First-principles data

Task: estimate the r2SCAN result for Hg4SrAs2 (space group #166).
Answer: lattice constant a 5.027 Å, c 24.51 Å, crystallographic density Dx 9.657 g/cc, ⟨dNN⟩ 2.929 Å, shortest center-to-vertex distance in the As coordination polyhedron 2.832 Å and longest As–neighbour distance in the first coordination sphere 3.606 Å

Task: estimate the r2SCAN+D3(BJ) result for C20H12As4S4 (space group C2/c) (remark: doubtful: two programs disagree under rVV10).
Answer: lattice constant a 11.75 Å

Q: What does PBEsol give for RuCoCuAl (space group #99)?
A: The lattice constant a is 2.914 Å, the c is 5.678 Å, the crystallographic density Dx is 8.629 g/cc, the ⟨dNN⟩ is 2.475 Å, the shortest center-to-vertex distance in the Cu coordination polyhedron is 2.445 Å and the longest Cu–neighbour distance in the first coordination sphere is 3.004 Å.

Task: estimate the r2SCAN result for InAl3P2As2 (space group R3m).
Answer: lattice constant a 4.017 Å, c 39.36 Å, crystallographic density Dx 3.691 g/cc and ⟨dNN⟩ 2.413 Å

Task: estimate the r2SCAN+rVV10 result for Hf3S5Te (space group #156).
Answer: lattice constant a 3.672 Å, c 18.17 Å, crystallographic density Dx 6.444 g/cc and ⟨dNN⟩ 2.575 Å

Task: estimate the PBEsol result for WCo2Rh (space group I4/mmm) (at 5 GPa).
Answer: lattice constant a 4.257 Å, c 5.355 Å, crystallographic density Dx 13.85 g/cc, ⟨dNN⟩ 2.514 Å and mean Rh-site bond distance (CN = 14) 2.679 Å

Q: What does rVV10 give for C4Te6 (space group P21/c) (at 8 GPa)?
A: The lattice constant a is 6.029 Å, the cell parameter along the b axis is 7.068 Å, the c is 10.75 Å, the crystallographic density Dx is 6.262 g/cc and the ΔV/V is -21.19 %.

Q: What does r2SCAN give for LuBiO2 (space group #166) (uniaxial [0001] strain of +1.5%)?
A: The lattice constant a is 3.424 Å, the c is 21.03 Å, the crystallographic density Dx is 9.708 g/cc, the ⟨dNN⟩ is 2.296 Å, the shortest center-to-vertex distance in the O coordination polyhedron is 2.255 Å and the longest O–neighbour distance in the first coordination sphere is 2.420 Å.

Q: What does HSE06 give for NaNbS2 (space group #187)?
A: The lattice constant a is 3.385 Å, the c is 7.155 Å, the crystallographic density Dx is 4.211 g/cc, the ⟨dNN⟩ is 2.574 Å, the shortest center-to-vertex distance in the S coordination polyhedron is 2.492 Å and the longest S–neighbour distance in the first coordination sphere is 2.492 Å.

Q: What does r2SCAN give for A15 Nb3Ge (space group Pm-3n) (-1% biaxial strain in the (111) plane)?
A: The lattice constant a is 5.133 Å, the crystallographic density Dx is 8.630 g/cc and the ⟨dNN⟩ is 2.642 Å.
When unstrained Nb3Ge (A15, Pm-3n) is measured, a = 5.174 Å. When unstrained Nb3Ge (β-W type, Pm-3n) is measured, the density is 8.47 g/cm³ (X-ray density).

Task: estimate the rev-vdW-DF2 result for VSn3Se8 (space group P2/m).
Answer: lattice constant a 6.694 Å, cell parameter along the b axis 3.776 Å, c 11.65 Å, crystallographic density Dx 5.857 g/cc, ⟨dNN⟩ 2.645 Å and β (conventional cell) 90.40 degrees

Q: What does r2SCAN give for Ba3Sr2CaPd3Ag3 (space group C2) (-1% biaxial strain in the (100) plane)?
A: The lattice constant a is 10.48 Å, the cell parameter along the b axis is 11.63 Å, the c is 6.390 Å, the crystallographic density Dx is 5.828 g/cc, the ⟨dNN⟩ is 3.035 Å and the shortest center-to-vertex distance in the Ca coordination polyhedron is 3.130 Å.

Q: What does r2SCAN give for Ta2W3N5 (space group #38) ((001) biaxial strain, ε = -1%)?
A: The lattice constant a is 2.859 Å, the cell parameter along the b axis is 2.861 Å, the c is 25.26 Å, the crystallographic density Dx is 15.81 g/cc, the ⟨dNN⟩ is 2.190 Å and the shortest center-to-vertex distance in the N coordination polyhedron is 2.181 Å.

Task: estimate the r2SCAN result for Y8P4TeSe3 (space group #44) (at p = 2 GPa).
Answer: lattice constant a 3.998 Å, cell parameter along the b axis 27.40 Å, c 6.922 Å, crystallographic density Dx 5.254 g/cc, ⟨dNN⟩ 2.810 Å and shortest center-to-vertex distance in the P coordination polyhedron 2.739 Å

Task: estimate the r2SCAN result for Zr2ScFe2Cu (space group #107) ((110) biaxial strain, ε = +3.6%).
Answer: lattice constant a 4.471 Å, c 20.29 Å, crystallographic density Dx 6.604 g/cc, ⟨dNN⟩ 2.746 Å, shortest center-to-vertex distance in the Sc coordination polyhedron 2.755 Å and longest Sc–neighbour distance in the first coordination sphere 3.683 Å

Q: What does r2SCAN+D3(BJ) give for C38H22 (space group #14) (at p = 1 GPa)?
A: The lattice constant a is 11.29 Å, the cell parameter along the b axis is 5.747 Å, the c is 17.79 Å, the crystallographic density Dx is 1.396 g/cc, the ⟨dNN⟩ is 1.155 Å and the shortest center-to-vertex distance in the C coordination polyhedron is 1.079 Å.
In experiments on C38H22 (P21/c), a = 11.787, b = 5.957, c = 18.334 Å (single crystal, 173 K, single-crystal X-ray diffraction, on the paper's own axes).